DFT results

At the an independent-particle absorption spectrum (r2SCAN, shifted to HSE06's gap) level, CuGe4P3 (space group Pc, monoclinic) (gap: HSE06, wavelength: 589, thickness: 500) shows a theoretical absorption onset offset E_onset − Eg of 0.74 eV, a variation of the optical absorption onset with polarisation of 0.43 eV, an absorption coefficient at 589 nm of 23.54 per μm, a theoretical maximum solar cell efficiency for a film 500 nm thick of 12.1 %, a n(589 nm) of 4.59 and a birefringence (λ = 589 nm) of 0.808.

At the r2SCAN+rVV10 level, CaIBr (space group C2/m, monoclinic) shows a magnetic moment of 0.00 μB/atom.

At the r2SCAN+U level, Fe2BrF5 (space group Imm2) shows a crystal density of 3.95 g/cm^3 and an energy relative to the most stable decomposition products of 87 meV atom⁻¹.

According to r2SCAN+rVV10, Tl6SeI4 (space group P4/mnc, tetragonal) has a magnetic moment of 0.00 μB/atom.

At the r2SCAN+rVV10 level, GaTeF7 (space group P1) shows a volume of 13.0 Å³ per atom.

According to GGA-PBE, crednerite CuMnO2 has a volume of 11.8 Å³ per atom. In the lab, it shows a volume of 11.38 Å³/atom (diffraction).

At the a study of an altermagnet's splitting in HSE06 (with r2SCAN's k-mesh correction) level, BaCrRuH6 (space group C2/c) shows a mean AM spin splitting at the HSE06 level of 0.188 eV.

According to HSE06, BaCr2Se2 (barium chromium selenide) (space group I4/mmm, tetragonal) has a theoretical lowest direct bandgap of 0.73 eV.

At the r²SCAN level, BaNiCrS3 (space group Cmcm) shows a largest atom-resolved magnetic moment of 3.05 μB, a magnetisation μ0M of 0.19 T, a magnitude of the spin polarisation of the Fermi-level density of states of 100 % and an E(lowest non-FM order) − E(FM) of 66 meV per magnetic atom.

At the GGA-PBEsol level, U2Mo3Si4 (uranium molybdenum silicide) (space group P2_1/c, monoclinic) shows a largest atom-resolved magnetic moment of 1.29 μB, a magnetisation μ0M of 0.24 T, a magnitude of the spin polarisation of the Fermi-level density of states of 35 % and an E(lowest non-FM order) − E(FM) of 5 meV per magnetic atom.

At the r²SCAN level, Ca4SbAsO (space group I4mm) shows a crystal density of 3.64 g/cm^3, an energy relative to the most stable decomposition products of 1 meV atom⁻¹ and an atomisation energy per atom of 4.28 eV atom⁻¹.

At the r²SCAN level, NaVWO6 (sodium vanadium tungsten oxide) (space group Cm, monoclinic) shows a crystal density of 5.08 g/cm^3, an energy relative to the most stable decomposition products of 14 meV atom⁻¹ and an atomisation energy per atom of 5.82 eV atom⁻¹.